{"formula": "bcc cobalt", "xc": "r2SCAN", "net magnetic moment [μB per atom]": 1.94, "lab value": "saturation moment per atom = 1.41 μB (bcc)"}
{"formula": "ε-HFeO2", "xc": "PBEsol", "net magnetic moment [μB per atom]": 0.25}
{"formula": "ordered MgCuSi0.5Ge0.5O4", "sg": "Imm2", "xc": "PBEsol", "net magnetic moment [μB per atom]": 0.14}
{"formula": "Ba3Fe2O5Te", "sg": "P4/mmm", "xc": "PBE", "net magnetic moment [μB per atom]": 0.77}
{"formula": "NaMnO2 (sodium manganese dioxide)", "sg": "P-1", "case": "at 4.5 GPa", "xc": "RPBE", "net magnetic moment [μB per atom]": 0.00}
{"formula": "tetragonal dimanganese antimonide", "sg": "P4/nmm", "case": "uniaxially strained by +3% along [001], zero transverse strain", "xc": "PBE", "net magnetic moment [μB per atom]": 0.00, "lab value": "Mn2Sb (P4/nmm): net moment = 0.58 μB/atom (roughly, on a bulk sample)"}
{"formula": "HfTi2VO8", "sg": "Pm", "case": "[100] axis strained uniaxially by +1.6%", "xc": "r2SCAN", "net magnetic moment [μB per atom]": 0.08}
{"formula": "VSnSe3S", "case": "sheet, +1.6% biaxial strain in its plane", "xc": "RPBE", "net magnetic moment [μB per atom]": 0.14}
{"formula": "PtFe3", "sg": "P4/mmm", "case": "fixed MnFe3 cell", "xc": "PBEsol", "net magnetic moment [μB per atom]": 1.65, "lab value": "unstrained PtFe3 (Cu3Au (L1_2) type, ordered, Pm-3m): saturation moment per atom = 2.2 μB (extrapolated to 0 K, magnetization)"}
{"formula": "Ba2NiMoSe6", "sg": "Fm-3m", "case": "at 6 GPa", "xc": "PBEsol", "remark": "doubtful", "net magnetic moment [μB per atom]": 0.13}
{"formula": "CrVO4", "sg": "P-421m", "case": "-1.2% biaxial strain in the (100) plane", "xc": "PBE", "net magnetic moment [μB per atom]": 0.50}
{"formula": "V3Sb2Se3", "sg": "P-62m", "case": "uniaxially strained by +2.4% along [0001], zero transverse strain", "xc": "LDA", "net magnetic moment [μB per atom]": 0.45}
{"formula": "Li2CoGeO4", "sg": "P2/m", "case": "[010] axis strained uniaxially by +2%", "xc": "PBE", "net magnetic moment [μB per atom]": 0.38}
{"formula": "TaTiO4", "sg": "Cmmm", "xc": "r2SCAN", "net magnetic moment [μB per atom]": 0.14}
{"formula": "Ge2V2Te5", "sg": "P-3m1", "xc": "PBE", "net magnetic moment [μB per atom]": 0.46}
{"formula": "Mn2Fe3Ni3", "sg": "Pmm2", "xc": "LDA", "remark": "doubtful", "net magnetic moment [μB per atom]": 0.58}
{"formula": "Li2WCo3O8", "sg": "Cc", "xc": "PBE+U", "net magnetic moment [μB per atom]": 0.00}
{"formula": "Pb2CrReO6", "sg": "Fm-3m", "xc": "r2SCAN", "net magnetic moment [μB per atom]": 0.34}
{"formula": "PbMnCO4", "sg": "Pnma", "xc": "r2SCAN", "net magnetic moment [μB per atom]": 0.00}
{"formula": "NiZnTi2O6", "sg": "R3", "case": "-3% uniaxial strain along [1-100]", "xc": "WC", "net magnetic moment [μB per atom]": 0.20}
{"formula": "MnBi2Te4", "sg": "R-3m", "xc": "LDA", "net magnetic moment [μB per atom]": 0.71}
{"formula": "RhCo3", "sg": "Cmmm", "case": "(010) biaxial strain, ε = +0.8%", "xc": "PBEsol", "net magnetic moment [μB per atom]": 1.44}
{"formula": "AlFe3O6", "sg": "R3", "xc": "revPBE", "net magnetic moment [μB per atom]": 0.50}
{"formula": "GdNi", "sg": "Cmcm", "xc": "PBE", "net magnetic moment [μB per atom]": 3.61, "lab value": "saturation moment per atom = 3.7 μB (bulk magnetization)"}